Calculations on rhombohedral SnSi3O6 (R3, no. 146) (R3 order with 54% unlike pairs) with r2SCAN+rVV10 yield a volume of 11.9 Å³/atom.
Calculations on monoclinic CdAu2GeSe3Te (Cm, no. 8) with r2SCAN meta-GGA yield a volume of 27.2 Å³/atom.
Calculations on cubic Ti7Ag (Fm-3m, no. 225) with r2SCAN meta-GGA yield a volume of 17.3 Å³/atom.
Calculations on monoclinic B2PAs (Cm, no. 8) with GFN1-xTB (tight binding) yield a volume of 12.5 Å³/atom.
Experiment gives unstrained Cu4O3 (I41/amd) a volume of 12.09 Å³/atom (diffraction). Calculations on paramelaconite (Cu4O3) (+1.5% uniaxial strain along [100]) with DFT (PBEsol) (remark: doubtful) yield a volume of 11.8 Å³/atom.
Calculations on trigonal In3Ag2Ni (P3m1, no. 156) with r2SCAN meta-GGA yield a volume of 19.7 Å³/atom.
With rev-vdW-DF2, we obtain for monoclinic Sn3Hf2Se10 (C2/m, no. 12) (+0.75% biaxial strain in the (001) plane) a volume of 26.2 Å³/atom.
With HSE06 hybrid DFT, we obtain for La2PdPtGa4Al8 (I4/mmm) a volume of 18.9 Å³/atom.